First-principles data

With r2SCAN+rVV10, we obtain for rhombohedral Sr3Hg6Cd5Te2 [R-3m, rhombohedral] a cell volume per atom of 27.2 Å³/atom.

With DFT (PBEsol), we obtain for YZrAu2 [Fm-3m] a cell volume per atom of 20.8 Å³/atom.

Calculations on tetragonal sodium thiophosphate [P-42_1c, tetragonal] with r2SCAN meta-GGA yield a cell volume per atom of 21.3 Å³/atom. In experiments on it, the volume is 21.44 Å³/atom (300 K, diffraction).

With r2SCAN+rVV10, we obtain for trigonal Rb6OTe2 [P-31m, trigonal] a cell volume per atom of 42.6 Å³/atom.

With r2SCAN+rVV10, we obtain for monoclinic sodium hexafluoroaluminate [P2_1/c, monoclinic] a cell volume per atom of 11.3 Å³/atom. In experiments on it, the volume is 11.79 Å³/atom (295 K, diffraction).

Calculations on tetragonal LiCuI2 [I-42d, tetragonal] with DFT (PBEsol) yield a cell volume per atom of 28.8 Å³/atom.

With r2SCAN meta-GGA, we obtain for monoclinic Na2SO4·H2O [P2_1, monoclinic] a cell volume per atom of 13.2 Å³/atom.

Calculations on rhombohedral ordered Ba0.5Sr0.5Cu2Ga [R-3m, rhombohedral] with r2SCAN+rVV10 yield a cell volume per atom of 21.2 Å³/atom.

Calculations on Tb2Si2O7 [Pnma] with r2SCAN meta-GGA yield a cell volume per atom of 12.9 Å³/atom. In the lab, Tb2Si2O7 (P-1) shows a volume of 12.14 Å³/atom (diffraction).

Calculations on hexagonal TiReB [P-62m, hexagonal] with r2SCAN meta-GGA yield a cell volume per atom of 12.0 Å³/atom.

With r2SCAN meta-GGA, we obtain for orthorhombic Sc2NiB2 [Cmmm, orthorhombic] a cell volume per atom of 12.3 Å³/atom.

Calculations on tetragonal CsNa2BN2 [I4/mmm, tetragonal] with r2SCAN meta-GGA yield a cell volume per atom of 16.6 Å³/atom.

With DFT (PBEsol), we obtain for cubic PtGaGe [F-43m, cubic] a cell volume per atom of 17.6 Å³/atom.

Calculations on cubic Ti2TcPt [Fm-3m, cubic] with DFT (PBEsol) yield a cell volume per atom of 14.7 Å³/atom.

Calculations on hexagonal ThOs3Si2 [P6/mmm, hexagonal] with r2SCAN meta-GGA yield a cell volume per atom of 16.6 Å³/atom.

With r2SCAN meta-GGA, we obtain for Na2Pb2O3 [I213] a cell volume per atom of 17.3 Å³/atom.